Computed values

formula & symmetry & case & functional & result & experiment \\
\hline
MgSiAs$_{2}$O$_{8}$ & Amm2 & - & r²SCAN & theoretical density 4.089 g/cc; mean NN distance 1.715 Å; unit-cell parameter a 5.798 Å; b 6.396 Å; lattice parameter c 7.232 Å; mean bond length between the As site and its 4 nearest neighbours 1.697 Å & - \\
CdHgH2F2 & Cmmm & - & rev-vdW-DF2 & theoretical density 6.857 g/cc; mean NN distance 2.095 Å; unit-cell parameter a 6.418 Å; b 8.090 Å; lattice parameter c 3.293 Å; mean bond length between the Hg site and its 2 nearest neighbours 2.024 Å & - \\
SnAs2CSe5 & P3m1 & - & rev-vdW-DF2 & theoretical density 5.788 g/cc; mean NN distance 2.634 Å; unit-cell parameter a 3.798 Å; lattice parameter c 15.52 Å; mean bond length between the Sn site and its 6 nearest neighbours 2.912 Å & - \\
Ge$_{2}$BiSbTe$_{5}$ & P1 & ordered, space group P1, 33% unlike pairs & PBEsol & theoretical density 6.753 g/cc; mean NN distance 2.856 Å; unit-cell parameter a 7.330 Å; b 7.358 Å; lattice parameter c 11.34 Å & - \\
K$_{2}$Te (dipotassium telluride) & Pnma & - & PBEsol & theoretical density 2.867 g/cc; mean NN distance 3.455 Å; unit-cell parameter a 8.636 Å; b 5.277 Å; lattice parameter c 10.46 Å; mean radius of the first coordination shell around the potassium site 3.954 Å & K2Te (fluorite, Fm-3m): density = 2.51 g/cm³ (X-ray) \\
GeSe$_{2}$ (germanium(IV) selenide) & P$\bar{3}$m1 & - & PBE+D3(BJ) & theoretical density 5.744 g/cc; mean NN distance 2.574 Å; unit-cell parameter a 3.602 Å; lattice parameter c 5.933 Å; mean bond length between the Ge site and its 6 nearest neighbours 2.574 Å & GeSe2 (orthorhombic): density = 4.345 g/cm³ \\
TiSSe & P3m1 & - & PBE+D3(BJ) & theoretical density 4.554 g/cc; mean NN distance 2.449 Å; unit-cell parameter a 3.416 Å; lattice parameter c 5.734 Å; mean bond length between the Ti site and its 6 nearest neighbours 2.476 Å & - \\
Ga$_{6}$Se$_{5}$S & Cm & - & r2SCAN+D3(BJ) & theoretical density 4.875 g/cc; mean NN distance 2.417 Å; unit-cell parameter a 19.27 Å; b 3.726 Å; lattice parameter c 9.068 Å; conventional unit-cell parameter β 117.8 deg & - \\
PtNi3Al4 & P4/mmm & - & PBEsol & theoretical density 8.024 g/cc; mean NN distance 2.507 Å; unit-cell parameter a 2.897 Å; lattice parameter c 11.81 Å; mean bond length between the Al site and its 14 nearest neighbours 2.694 Å & - \\
HfSi$_{5}$N$_{8}$ & R$\bar{3}$m & - & r²SCAN & theoretical density 5.588 g/cc; mean NN distance 1.840 Å; unit-cell parameter a 5.629 Å; lattice parameter c 14.00 Å; mean bond length between the Hf site and its 6 nearest neighbours 2.074 Å & - \\
ordered Sc$_{0.5}$In$_{0.5}$N & P3m1 & - & r²SCAN & theoretical density 6.459 g/cc; mean NN distance 2.281 Å; unit-cell parameter a 3.257 Å; lattice parameter c 15.77 Å & - \\
PtNi$_{5}$Si$_{3}$ & Amm2 & - & PBEsol & theoretical density 9.132 g/cc; mean NN distance 2.286 Å; distance from platinum to the closest atom in its first coordination shell 2.348 Å & - \\
ordered GaP$_{0.25}$As$_{0.5}$Sb$_{0.25}$ & Amm2 & - & PBE & theoretical density 4.921 g/cc; mean NN distance 2.464 Å; unit-cell parameter a 4.107 Å; b 8.226 Å; lattice parameter c 11.62 Å; mean bond length between the Ga site and its 4 nearest neighbours 2.518 Å & - \\
ordered In$_{0.5}$Ga$_{0.5}$P & Cm & - & PBEsol & theoretical density 4.534 g/cc; mean NN distance 2.399 Å; unit-cell parameter a 6.906 Å; b 11.96 Å; lattice parameter c 6.554 Å; conventional unit-cell parameter β 90.01 deg & - \\
LiRuGa$_{2}$ & Fm$\bar{3}$m & - & PBEsol & theoretical density 7.684 g/cc; mean NN distance 2.590 Å; unit-cell parameter a 5.981 Å; mean bond length between the Ru site and its 8 nearest neighbours 2.590 Å & a = 6.077 Å (diffraction) \\
V2S5 & I4/mmm & at 1.5 GPa & PBE & theoretical density 2.187 g/cc; mean NN distance 2.185 Å; shortest V nearest-neighbor distance 2.130 Å & V2S5 (phase not stated) at ambient pressure: density = 3 g/cm³ (specific gravity) \\